First-principles data

| Formula | Space group | Theory | Result | experimental value |
|---|---|---|---|---|
| Ba2NF | Cccm | DFT-r2SCAN | calculated band gap 0.56 eV | - |
| lithium thorium phosphide (Li2ThP2) | P-3m1 | DFT-HSE06 | calculated band gap 1.70 eV | - |
| CaLaCoAlO6 | R3 | r2SCAN+U | magnetic moment 0.00 Bohr magnetons per atom | - |
| sodium bismuth sulfide (NaBiS2) | I41/amd | r2SCAN+rVV10 | calculated direct gap E_g^dir 1.10 eV | NaBiS2 (alloy, Fm-3m): band gap 1.4 eV (nanostructure, optical absorption) |
| TaW4C4N | Amm2 | DFT-r2SCAN | magnetic moment 0.00 Bohr magnetons per atom | - |
| sodium cerium titanium oxide (NaCeTi2O6) | Pmc21 | DFT-PBE | density 5.06 g/cm³; energy relative to competing phases -25 meV per atom; E_coh 6.49 eV atom⁻¹; N(E_F) 0.35 per eV per atom | - |
| potassium gallium arsenide (K3GaAs2) | Ibam | rev-vdW-DF2 | ΔE_f -0.49 eV atom⁻¹ | - |
| tantalum tungsten selenide (Ta5WSe3) | Pmmn | r2SCAN+rVV10 | density 13.06 g/cm³; energy relative to competing phases 57 meV per atom; E_coh 6.95 eV atom⁻¹; N(E_F) 0.74 per eV per atom | - |